Calculated properties

ordered Sr0.5Ca0.5Se3 (space group P-4) was studied in hybrid DFT (HSE06), where its calculated minimum direct energy gap equals 2.083 eV. lithium rubidium sulfate (RbLiSO4) (space group F-43m) was studied in DFT (PBEsol), where its calculated minimum direct energy gap equals 5.101 eV. P1 S1 (space group C2/c) (at 3 GPa) was studied in DD-RSH-CAM, where its calculated minimum direct energy gap equals 2.807 eV. Cu1 Lu1 O2 (space group R-3m) (+2% biaxial strain in the (10-10) plane) was studied in MS0, where its calculated minimum direct energy gap equals 2.864 eV. Within AM05, In1 Li1 Pt1 Zr1 (space group F-43m) (+2% biaxial strain in the (001) plane, other dimensions held) is found to have a calculated minimum direct energy gap of 1.459 eV. Within B3PW91, half-Heusler HfRhBi is found to have a calculated minimum direct energy gap of 1.127 eV. Within HSE06+D3(BJ), Ga2 Sb2 Se1 Te5 (space group Cm) (on the lattice of Ga2Al2Te5Se) is found to have a calculated minimum direct energy gap of 1.182 eV. Within hybrid DFT (HSE06), ordered Cd0.2Mg0.8O (space group I-4m2) (+6.75% shear strain between [001] and [100]) is found to have a calculated minimum direct energy gap of 3.317 eV. Within evGW@r²SCAN, Be2 P4 Si1 Sn1 (space group I-4) is found to have a calculated minimum direct energy gap of 2.075 eV. Ga1 Li1 S1 Se1 (space group I2_12_12_1) (+1.5% biaxial strain in the (001) plane) was studied in DFT (r2SCAN), where its calculated minimum direct energy gap equals 3.115 eV. Within hybrid DFT (HSE06), Au1 La1 O1 S1 (space group Cmme) is found to have a calculated minimum direct energy gap of 1.686 eV. Within SCAN+rVV10, B1 In1 N1 P1 (space group R3m) is found to have a calculated minimum direct energy gap of 0.294 eV. barium gallate (BaGa2O4) (space group P2_1) (on the lattice of SrGa2O4) was studied in DFT (r2SCAN), where its calculated minimum direct energy gap equals 4.073 eV. Cd3 Se2 Te3 Zn2 (space group R3m) (+1.5% biaxial strain in the (0001) plane) was studied in DFT (PBEsol), where its calculated minimum direct energy gap equals 0.369 eV. Au1 Cs5 O2 S1 (space group P4/mmm) was studied in GW (G0W0 from HSE06), where its calculated minimum direct energy gap equals 2.562 eV. Au2 Ba1 S4 Sn1 (space group I222) was studied in hybrid DFT (HSE06), where its calculated minimum direct energy gap equals 2.280 eV and its hole conductivity effective mass (directional harmonic mean) equals 0.598 m₀. Within evGW0@r²SCAN, K2SnBr4 (space group C2/m) is found to have a calculated minimum direct energy gap of 4.366 eV. Within HSE06+D3, Al4 At4 Se1 Te3 (space group P1) is found to have a calculated minimum direct energy gap of 2.041 eV. Ti2SSeTe2 (space group R3m) was studied in hybrid DFT (HSE06), where its calculated minimum direct energy gap equals 1.232 eV and its hole conductivity effective mass (directional harmonic mean) equals 1.209 m₀. zinc diphosphide (ZnP2) (space group Pna2_1) was studied in HSEsol+SOC, where its calculated minimum direct energy gap equals 2.492 eV, its G_Hill equals 47.67 GPa, its VRH-averaged elastic modulus E equals 119.4 GPa, its νH equals 0.252, its speed of sound (longitudinal, polycrystalline) equals 6.297 km/s and its transverse acoustic velocity vT in polycrystalline form equals 3.624 km/s. In experiments on ZnP2 (P41212), the smallest direct gap is 2.46 eV (optical spectra). In experiments on ZnP2 (P43212), the shear modulus is 39.3 GPa (by ultrasound, on a single crystal). As1 B1 In3 P3 (space group Amm2) was studied in r²SCANh, where its calculated minimum direct energy gap equals 0.821 eV. γ′-gallium selenide was studied in MS2, where its calculated minimum direct energy gap equals 1.337 eV. Measurements on GaSe (phase not stated) find a smallest direct gap of 2.0 eV (single crystal, 298 K, E0 reflection peak at zone centre, same for both polarizations). Within r²SCANh, Ag1 Rh1 S2 (space group P-3m1) (on the lattice of NaRhS2) is found to have a calculated minimum direct energy gap of 1.256 eV. Al1 B2 Ga1 N4 (space group Cm) (-2.4% biaxial strain in the (100) plane) was studied in TPSSh, where its calculated minimum direct energy gap equals 4.848 eV.